{"compound": "Th5Sb3", "space_group": "P63/mcm", "method": "DFT (r2SCAN)", "volume [Å³ per atom]": 31}
{"compound": "Ga6N5P", "space_group": "No. 8", "method": "r2SCAN+D3(BJ)", "remark": "doubtful: it includes the strain energy of another functional's geometry", "enthalpy of formation [eV/atom]": -0.5}
{"compound": "α-AgGaO2", "space_group": "R-3m", "method": "r2SCAN+D4", "volume [Å³ per atom]": 12, "lab value": "AgGaO2 (Pna21): volume 13.59 Å³/atom (293 K, diffraction)"}
{"compound": "MnSSe", "space_group": "No. 10", "method": "rev-vdW-DF2", "magnetization M [Bohr magnetons per atom]": 0.9}
{"compound": "L12 SiNi3", "system": "constrained to the PtNi3 lattice", "method": "DFT (PBE)", "magnetization M [Bohr magnetons per atom]": 0.0}
{"compound": "CoGe", "space_group": "Pm-3m", "method": "hybrid DFT (HSE06)", "magnetization M [Bohr magnetons per atom]": 0.5}
{"compound": "Mg5ZnO6", "space_group": "No. 12", "system": "ε_biax = -1% in the (001) plane", "method": "DFT (PBE)", "E(ε) − E(0) [meV atom⁻¹]": 2.366, "mean in-plane stress σ∥ (positive = tensile) [GPa]": -3.669}
{"compound": "ZrNb2C3", "space_group": "No. 164", "method": "DFT (PBEsol)", "enthalpy of formation [eV/atom]": -0.8}